Computed values

Calculations on ordered Hf0.25Ti0.75Si2 in Amm2, #38 (-2% biaxial strain in the (100) plane) with PBEsol yield a density of states within about 0.4 eV of the Fermi level of 0.266 states/eV per atom, an energy relative to the unstrained cell of 10.77 meV/atom and a mean in-plane stress, positive in tension of -5.628 GPa. Calculations on TaCo2 in Fd-3m (+1% biaxial strain in the (111) plane) with PBE yield a magnetic moment of 0.17 μB/atom. With LDA, we obtain for Sb2Se3 (antimony selenide) in Pnma, #62 (-2% biaxial strain in the (100) plane) (remark: doubtful: the k-points may have missed a band edge, or a crossing of bands) a hole mass (harmonic mean over directions) of 0.520 m_e. With r2SCAN, we obtain for ordered Ge0.375Si0.625 in Amm2, #38 (-2% biaxial strain in the (100) plane) an electron effective mass of 0.25 m_e. Calculations on the lutetium scandium aluminum nitride LuScAlN3 in Imm2, #44 with PET-OMat-S+D3(BJ) (machine-learned potential) yield a lowest optical phonon at the zone centre (negative if imaginary) of -161.2 cm⁻¹. Calculations on open-framework silicon (Si24) (-3% biaxial strain in the (100) plane) with GFN1-xTB (tight binding) yield an energy relative to the unstrained cell of 21.12 meV/atom and a mean in-plane stress, positive in tension of -4.798 GPa. Measurements on BiFeO3 (R3c) find an ordered moment of 3.9 μB (for Fe, give or take 0.2, including the spin that spreads onto neighbouring oxygen, at 5 K, by inelastic neutron scattering, on a single crystal). With HSE06, we obtain for rhombohedral bismuth ferrite (at 6 GPa) a calculated smallest direct gap of 3.349 eV and a largest spin moment on one atom of 4.116 μB. With SevenNet-l3i5 (machine-learned potential), we obtain for ordered Ga1.5Al0.5O3 in R3, #146 (+1.2% uniaxial strain along [11-20]) a volume of 9.8 Å³/atom.